Simulation summary

WC run on germanium(II) selenide (GeSe), ultrathin sheet finished: theoretical smallest direct gap = 0.900 eV
WC run on cesium hexafluorotitanate(IV) (Cs₂TiF₆) (P-3m1), biaxially strained by -0.75% in the (0001) plane finished: theoretical smallest direct gap = 5.031 eV
PBEsol0 run on WTiLi₂O₆ (R3) finished: theoretical smallest direct gap = 5.008 eV
LDA run on NaLaHf2O6 (Pmm2) finished: theoretical smallest direct gap = 3.788 eV
r²SCAN run on Cd₆S₄SeTe (P3m1) finished: theoretical smallest direct gap = 0.222 eV
r²SCAN run on LuYCl₆, ultrathin sheet, ε_biax = +3% in plane finished: theoretical smallest direct gap = 5.795 eV
r²SCAN run on Ge₇Si₅ (Cm) finished: theoretical smallest direct gap = 0.620 eV
PBE+D3(BJ) run on 3R-WSe2 (R3m) finished: theoretical smallest direct gap = 1.673 eV [experimental value: WSe2 (2H, P63/mmc): smallest direct gap = 1.78 eV (single crystal, 117 K, A exciton series limit, n = 2 to 5, thickness above 200 nm, exciton absorption series)]
HSE06@PBE run on ordered ZnS₀.₅Te₀.₅ (P-4m2), biaxially strained by -2% in the (001) plane finished: theoretical smallest direct gap = 1.669 eV
r2SCAN+D3(BJ) run on AsSbSeTe₂ (R3m) finished: theoretical smallest direct gap = 0.533 eV
PBE0@PBE run on AlGaO₃ (Cm) finished: theoretical smallest direct gap = 5.876 eV [experimental value: AlGaO3 (alloy, R-3c): band gap = 6.45 eV (film, XPS energy-loss onset)]
PBE0@PBE run on zinc-blende Si₀.₅Sn₀.₅ finished: theoretical smallest direct gap = 1.947 eV
GW (G₀W₀@PBE) run on ordered AlSe₀.₅S₀.₅ (P-6m2), cell parameters taken from Ga₂SeS finished: theoretical smallest direct gap = 3.150 eV
GW (G₀W₀@PBE) run on AgTaO3 (Pm-3m), +4.5% biaxial strain in the (001) plane finished: theoretical smallest direct gap = 3.311 eV
LDA run on ordered ZnS₀.₇₅Se₀.₂₅ (P3m1), biaxially strained by +1.5% in the (11-20) plane finished: theoretical smallest direct gap = 1.153 eV
PBEsol+D3 run on α-trizinc diphosphide (P4₂/nmc), uniaxially strained by +1.6% along [100], zero transverse strain finished: theoretical smallest direct gap = 0.353 eV [experimental value: unstrained Zn3P2 (P42/nmc): band gap = 1.5 eV (300 K, direct)]
GGA-PBEsol run on ordered CdS₀.₈Se₀.₂ (R3m), biaxially strained by -0.8% in the (10-10) plane finished: theoretical smallest direct gap = 0.643 eV
GGA-PBEsol run on KGeI3 (Pm-3m) finished: theoretical smallest direct gap = 0.187 eV
HSE06@PBE run on ordered SnPb₃Se₂.₅Te₁.₅ (Pm) finished: theoretical smallest direct gap = 0.607 eV
HSE06@PBE run on MgLi₂Si₂O₆ (R-3), at p = 9 GPa finished: theoretical smallest direct gap = 8.559 eV
HSE06@PBE run on ordered In₀.₂₅Ga₀.₂₅Al₀.₅Sb (Cm) finished: theoretical smallest direct gap = 0.948 eV
HSE03 run on CaGeMoO₆ (P312) finished: theoretical smallest direct gap = 3.130 eV
HSE06@PBE run on zinc telluride (ZnTe) (P6₃mc) finished: theoretical smallest direct gap = 2.103 eV [experimental value: ZnTe (F-43m): band gap = 2.26 eV (bulk)]
r²SCAN run on Al₂Ga₄N₃P₃ (Cm), biaxially strained by -4.5% in the (100) plane (remark: doubtful: the gap is so narrow that the bands may be crossed or inverted) finished: theoretical smallest direct gap = 0.142 eV
GGA-PBEsol run on ordered Ga₀.₁₂₅Al₀.₈₇₅P (Pm), uniaxially strained by +2% along [010], zero transverse strain finished: theoretical smallest direct gap = 1.528 eV
GGA-PBEsol run on LuCsC₂O₆ (C2/c), at p = 10 GPa finished: theoretical smallest direct gap = 4.544 eV
HSE run on HfTiS4 (P-4m2), at 16 GPa finished: theoretical smallest direct gap = 1.122 eV
SCAN run on AlInS₃ (R-3) finished: theoretical smallest direct gap = 2.328 eV
PBE0@PBE run on M-yttrium orthotantalate finished: theoretical smallest direct gap = 6.861 eV [experimental value: band gap = 5.0 eV (transmittance)]
GGA-PBEsol run on GaIn₂PAs₂ (Cm), uniaxially strained by +1% along [001], zero transverse strain (remark: doubtful: the gap is so narrow that the bands may be crossed or inverted) finished: theoretical smallest direct gap = 0.033 eV
GGA-PBEsol run on ordered Ge₁.₅Si₁.₅N₄ (Pm), biaxially strained by +0.75% in the (001) plane finished: theoretical smallest direct gap = 3.276 eV
HSE06@PBE run on AlB₃N₄ (Pmm2), at p = 2 GPa finished: theoretical smallest direct gap = 4.032 eV